First-principles data

When Y2SiGeO7 (Cm, monoclinic) (uniaxial [010] strain of -3%) is calculated with r2SCAN, the average volume per atom is 13.4 Å^3/atom.
When Sr3CoIrO6 (R-3c, rhombohedral) is calculated with PBEsol, the average volume per atom is 13.2 Å^3/atom.
We ran PBE on W2MoN3 (Immm, orthorhombic) and found that its average volume per atom is 10.3 Å^3/atom.
When Zr2Fe3Ge (P63/mmc, hexagonal) (AFM, alternating (0001) planes) is calculated with PBE, the average volume per atom is 14.8 Å^3/atom.
When Si4Ge3C (P-43m, cubic) ((001) in-plane biaxial strain of +3%) is calculated with GFN1-xTB (tight binding), the average volume per atom is 20.0 Å^3/atom.
When ordered Hf0.75Ti0.25O2 (P-4m2, tetragonal) is calculated with PBE, the average volume per atom is 10.9 Å^3/atom.
We ran PBEsol on CuPt-ordered In0.5Ga0.5Sb (R3m, rhombohedral) and found that its average volume per atom is 31.6 Å^3/atom.
When ordered Mg0.625Cd0.375Se (P222, orthorhombic) is calculated with WC, the average volume per atom is 27.0 Å^3/atom.
When SnGe2Se3 (C2/m, monoclinic) (at 6 GPa) is calculated with PBE, the average volume per atom is 22.3 Å^3/atom.
When Tm2CrB2 (Pnma) is calculated with PBE, the average volume per atom is 17.4 Å^3/atom.
We ran PBE+U on Cs4Fe3CoF12 (R-3m, rhombohedral) and found that its average volume per atom is 17.2 Å^3/atom.
When ordered Mg0.2Zn0.8O (I-4m2, tetragonal) (uniaxial [001] strain of -0.75%) is calculated with r2SCAN, the average volume per atom is 11.8 Å^3/atom.
When ScMo2Cr (P2/m, monoclinic) ((100) in-plane biaxial strain of +1%) is calculated with PBEsol, the average volume per atom is 15.3 Å^3/atom.
When InBGe (P63/mmc) is calculated with PBE, the average volume per atom is 19.3 Å^3/atom.
When ordered Ga1.5Al0.5O3 (R3, rhombohedral) ((0001) in-plane biaxial strain of +1.5%) is calculated with PET-OMat-S (machine-learned potential), the average volume per atom is 9.9 Å^3/atom.
We ran PBE on L12 MnNi3 (uniaxial [111] strain of -1%) and found that its average volume per atom is 11.3 Å^3/atom. Measurements on unstrained MnNi3 (Pm-3m) find a volume of 11.60 Å³/atom (diffraction).
When Li2Zn2GaSb (Pm, monoclinic) ((001) in-plane biaxial strain of -3.6%) is calculated with PBE, the average volume per atom is 17.5 Å^3/atom.
When MoSiC2 (P3m1, trigonal) ((11-20) in-plane biaxial strain of +4.5%) is calculated with PBEsol, the average volume per atom is 12.1 Å^3/atom.
We ran PET-MAD-S 1.6+D3(BJ) (machine-learned potential) on AlBNP (P3m1, trigonal) and found that its average volume per atom is 11.3 Å^3/atom.
We ran PBE on orthorhombic TiNiSi (uniaxial [010] strain of -3%) and found that its average volume per atom is 13.1 Å^3/atom. When unstrained TiNiSi (Pnma) is measured, the volume is 13.19 Å³/atom (diffraction).
We ran PBEsol on Cu (copper) (at 3 GPa) and found that its average volume per atom is 11.1 Å^3/atom. When Cu (Fm-3m) at ambient pressure is measured, the volume is 11.58 Å³/atom (diffraction).
We ran GFN1-xTB (tight binding) on Ag2I3 (R-3c, rhombohedral) (at 8 GPa) and found that its average volume per atom is 27.1 Å^3/atom.
When Ti2Ga2SnGe (P4mm, tetragonal) is calculated with MACE-MPA-0 (machine-learned potential), the average volume per atom is 18.0 Å^3/atom.
We ran PBE on HfZrO4 (Pc) and found that its average volume per atom is 11.8 Å^3/atom.
When MgZnSn2O6 (R3, rhombohedral) ((0001) in-plane biaxial strain of +2.4%) is calculated with PBEsol, the average volume per atom is 11.7 Å^3/atom.
When Rb2CaZnF6 (P4/mmm, tetragonal) is calculated with PBEsol, the average volume per atom is 15.8 Å^3/atom.
We ran PBE on V12AlSn3 (Pmmm) (+2.25% biaxial strain in the (100) plane) and found that its average volume per atom is 15.3 Å^3/atom.
When SnCdO2 (Imma) is calculated with LDA, the average volume per atom is 16.2 Å^3/atom.
We ran SevenNet-0 (machine-learned potential) on Sc3C2F (P-3m1, trigonal) and found that its average volume per atom is 13.1 Å^3/atom.
We ran LDA on O3-lithium cobalt oxide and found that its average volume per atom is 7.6 Å^3/atom. Experimentally, it has a volume of 8.06 Å³/atom (diffraction).
When Cd2SbI (P-6m2, hexagonal) (at 0.5 GPa) is calculated with PBEsol, the average volume per atom is 28.7 Å^3/atom.
We ran PBE on HfZrS4 (P-4m2) and found that its average volume per atom is 20.6 Å^3/atom.